Computed values

Within AFQMC on the volume (with the RPA's size correction), chalcopyrite-type BeP₂Si is found to have a B_AFQMC of 101 GPa, an AFQMC atomic volume of 16.57 Å³ per atom and a relative AFQMC correction to the equilibrium volume of -0.7 %.
CrSi (P213) was studied in r2SCAN, where its volume per atom equals 12.3 Å³ per atom. When it is measured, the volume is 12.33 Å³/atom (diffraction).
CaClO₂Sb(201̄) surface (#11) was studied in r²SCAN+rVV10, where its surface formation energy equals 0.46 J m-2.
InSTe(011) surface (#14) was studied in r²SCAN+rVV10 (remark: perhaps lowered by a distortion), where its surface formation energy equals 0.41 J m-2.
Within r²SCAN+rVV10, Al₄As₄SeZn (#160) is found to have a shear modulus of elasticity of 41 GPa and a modulus of elasticity in tension of 105 GPa.
orthorhombic IrSi was studied in PBEsol, where its net magnetic moment μ equals 0.00 μ_B/atom.
C₂SiTi₄ (#63) was studied in r2SCAN, where its shear modulus of elasticity equals 123 GPa and its modulus of elasticity in tension equals 304 GPa.
Mn₂O₅Sr₂ (#55) was studied in r2SCAN, where its volume per atom equals 12.5 Å³ per atom. In the lab, Mn2O5Sr2 (Pbam) shows a volume of 12.58 Å³/atom (diffraction).